| formula | space group | method | heat of formation [eV atom⁻¹] | experiment |
|---|---|---|---|---|
| Rb2GeSe3 | C2/m | r2SCAN meta-GGA | -1.0 | - |
| LaCuZnP2 | P3m1 | r2SCAN meta-GGA | -0.9 | - |
| ReTeS | F-43m | r2SCAN meta-GGA | -0.4 | - |
| Li2Ca4Hf9N14 | P-3m1 | r2SCAN meta-GGA | -1.8 | - |
| TlCuTe | Pnma | r2SCAN+rVV10 | -0.2 | - |
| Rb3IF2 | P-3m1 | r2SCAN+rVV10 | -2.4 | - |
| Rb2Sn2O3 | Pm-3m | r2SCAN+rVV10 | -1.6 | - |
| CsTlF4 | P4/mmm | r2SCAN meta-GGA | -2.4 | - |
| LuMgIn | P-62m | r2SCAN meta-GGA | -0.4 | - |
| Y3Pd4 | R-3 | r2SCAN meta-GGA | -0.9 | formation enthalpy -650 kJ/mol (give or take 0.038, by direct-synthesis calorimetry) |
| Ti5Ru6Sb3 | R3m | r2SCAN meta-GGA | -0.6 | - |
| Th2RuN2 | I4/mmm | DFT (PBEsol) | -1.3 | - |
| KSnAsTe | Pca21 | r2SCAN meta-GGA | -0.6 | - |
| NaDyPb2 | P4/mmm | r2SCAN meta-GGA | -0.5 | - |
| BaAcNi3As3O | P4/nmm | r2SCAN meta-GGA | -1.3 | - |
| NaRhH3 | Pm-3m | r2SCAN meta-GGA | -0.3 | - |
| KAuPo | I-4m2 | r2SCAN+rVV10 | -0.5 | - |
| Sc7IrCl12 | R-3 | r2SCAN+rVV10 | -2.2 | - |
| Cu5Zn4Ga | P4/mmm | r2SCAN meta-GGA | -0.1 | - |
| Sr5Ge3 | I4/mcm | r2SCAN meta-GGA | -0.7 | - |
| LiBiTe2 | R-3m | r2SCAN meta-GGA | -0.6 | - |
| Li2PdNbO2 | P-6m2 | r2SCAN meta-GGA | -1.8 | - |
| cubic Mg2Ge | - | r2SCAN+rVV10 | -0.3 | formation enthalpy -114 kJ/mol |
| CaSn2 | R-3m | r2SCAN meta-GGA | -0.5 | - |